Calculated properties

Ba2Cl3Hf2P3 (P-6m2, no. 187), biaxially strained by -3% in the (0001) plane by PET-OMAD-S (machine-learned potential) → atomic volume 22.6 Å^3/atom
Mg5ZnS5Se (P2) by DFT-PBEsol → atomic volume 22.5 Å^3/atom
Ge2SiSn (R3m, no. 160), +1.6% uniaxial strain parallel to [0001] by DFT-PBE → atomic volume 26.1 Å^3/atom
A15 GaMo3, -1.5% uniaxial strain parallel to [001] by DFT-PBE → atomic volume 15.2 Å^3/atom; vs lab value: unstrained GaMo3 (Pm-3n): volume = 15.06 Å³/atom (40 K, diffraction)
CaCd2Sb2 (P-3m1, no. 164) by PBEsol+D3(BJ) → atomic volume 26.4 Å^3/atom; vs lab value: volume = 28.44 Å³/atom (diffraction)
GeSi (P-3m1, no. 164), biaxially strained by +2.4% in the (11-20) plane by DFT-r2SCAN → atomic volume 22.3 Å^3/atom
L12 Ni3Si, biaxially strained by +1% in the (001) plane by DFT-PBEsol → atomic volume 10.5 Å^3/atom
Ge3Sb8Si2Sn (Pm, no. 6) by MACE-MPA-0 (machine-learned potential) → atomic volume 31.2 Å^3/atom
AlGaIn2O6 (Cm, no. 8), biaxially strained by +3% in the (001) plane by DFT (LDA) → atomic volume 11.8 Å^3/atom
GeRu (Pm-3m, no. 221), -1.2% uniaxial strain parallel to [001] by DFT-PBEsol → atomic volume 13.4 Å^3/atom
GeLaPt2Si (Pmm2, no. 25), biaxially strained by +3% in the (100) plane by PET-OMat-S (machine-learned potential) → atomic volume 19.6 Å^3/atom
Al4AsSb3 (P-43m, no. 215) by DFT-r2SCAN → atomic volume 27.7 Å^3/atom
GaInO3 (R3c, no. 161), biaxially strained by -1.5% in the (11-20) plane by PET-MAD-S 1.6+D3(BJ) (machine-learned potential) → atomic volume 10.7 Å^3/atom; vs lab value: unstrained GaInO3 (P63/mmc): volume = 11.42 Å³/atom (diffraction)
wurtzite InP, +4.5% uniaxial strain parallel to [0001] by DFT-PBEsol → atomic volume 25.9 Å^3/atom; vs lab value: unstrained InP (F-43m): volume = 25.03 Å³/atom (diffraction)
NiO2 (Cmcm) by PBE+D3(BJ) → atomic volume 9.3 Å^3/atom
LuGaAl2O6 (Cm) by MACE-MPA-0 (machine-learned potential) → atomic volume 11.4 Å^3/atom
HfO6Pb2Sn (Pmm2, no. 25) by DFT-PBEsol → atomic volume 13.9 Å^3/atom
BGa3P4 (R3m, no. 160) by DFT-PBEsol → atomic volume 18.2 Å^3/atom
HfTe2 (Fd-3m) by SevenNet-l3i5 (machine-learned potential) → atomic volume 31.8 Å^3/atom
InN4Sc2Y (I-4m2, no. 119), -1.6% uniaxial strain parallel to [110] by PET-OMat-S (machine-learned potential) → atomic volume 12.7 Å^3/atom
CaNb2O6Sr (Imm2, no. 44) by SevenNet-l3i5 (machine-learned potential) → atomic volume 13.2 Å^3/atom
CdMgTe2 (R3m, no. 160), biaxially strained by +0.75% in the (0001) plane by PET-OMat-S (machine-learned potential) → atomic volume 35.7 Å^3/atom
CuSnO2 (P4mm) by r2SCAN+D3(BJ) (remark: doubtful: it relaxed to a cell whose proportions differ from the given one's by over 8%) → atomic volume 15.9 Å^3/atom
AlCu2Ni (R-3m, no. 166), +0.75% uniaxial strain parallel to [0001] by vdW-DF-cx → atomic volume 12.1 Å^3/atom
MoReS6 (P4/m), at 6 GPa by DFT-PBEsol → atomic volume 19.4 Å^3/atom
Cu2Hg2N (P4/mmm, no. 123) by DFT-PBEsol (remark: doubtful: it relaxed to a cell whose proportions differ from the given one's by over 8%) → atomic volume 16.1 Å^3/atom
rock-salt BrNa by DFT-PBE → atomic volume 27.5 Å^3/atom; vs lab value: volume = 26.65 Å³/atom (305 K, diffraction)
CoMnNi (P3m1, no. 156), biaxially strained by -1.5% in the (0001) plane by MACE-MPA-0 (machine-learned potential) → atomic volume 10.7 Å^3/atom
Ge2HfPt (Pmn2_1, no. 31), biaxially strained by +1% in the (001) plane by DFT-r2SCAN → atomic volume 18.0 Å^3/atom
Al4Cu3Ni5 (P3m1, no. 156), under 20 GPa by DFT-PBEsol → atomic volume 10.5 Å^3/atom
Al (R-3m, no. 166) by DFT-PBEsol → atomic volume 23.2 Å^3/atom; vs lab value: Al (Fm-3m): volume = 16.60 Å³/atom (diffraction)
B1 HK by optB88-vdW → atomic volume 21.9 Å^3/atom; vs lab value: volume = 23.15 Å³/atom (diffraction)